With r²SCAN, we obtain for Al2 C2 Hf1 Zr3 (P3m1) an elastic constant C33 of 248.7 GPa, an elastic constant C44 of 100.3 GPa, a Poisson's ratio (Hill average) of 0.195, a longitudinal speed of sound in a polycrystal of 6.507 km/s, a transverse speed of sound in a polycrystal of 4.007 km/s and an elastic Debye temperature of 510.1 K.
Experiment gives TiB2 (P6/mmm) at ambient pressure a C33 of 432 GPa (single crystal, dynamic resonance), a C44 of 263.2 GPa (single crystal, 300 K, rectangular parallelepiped resonance), a Poisson's ratio of 0.11 (ceramic, hot pressed), a longitudinal speed of sound of 10.79 km/s (ceramic, sample density 4.36 g/cm3), a transverse speed of sound of 7000 m/s (ceramic) and a Debye temperature of 820 K (calorimetric, low-temperature heat capacity). Calculations on AlB2-type TiB2 (P6/mmm) (at 7.5 GPa) with PBEsol yield an elastic constant C33 of 516.0 GPa, an elastic constant C44 of 299.8 GPa, a Poisson's ratio (Hill average) of 0.130, a longitudinal speed of sound in a polycrystal of 12.00 km/s, a transverse speed of sound in a polycrystal of 7.830 km/s and an elastic Debye temperature of 1269 K.